Computed values

According to r2SCAN, IrPt<sub>5</sub> (space group C2/m) has a density of states within about 0.2 eV of the Fermi energy of 1.488 states/eV per atom.
According to PBEsol, Hf3ZrFe4 (space group P4/mmm) has a formation energy from the elements of -0.34 eV/atom.
According to Hartree-Fock, HoLa<sub>2</sub>O<sub>4</sub>Cl (space group P4/mmm) has a cell volume per atom of 20.0 Å3/atom.
According to r2SCAN, manganese telluride (space group F-43m) has a cell volume per atom of 32.5 Å3/atom. When MnTe (P63/mmc) is measured, the volume is 25.25 Å³/atom (diffraction).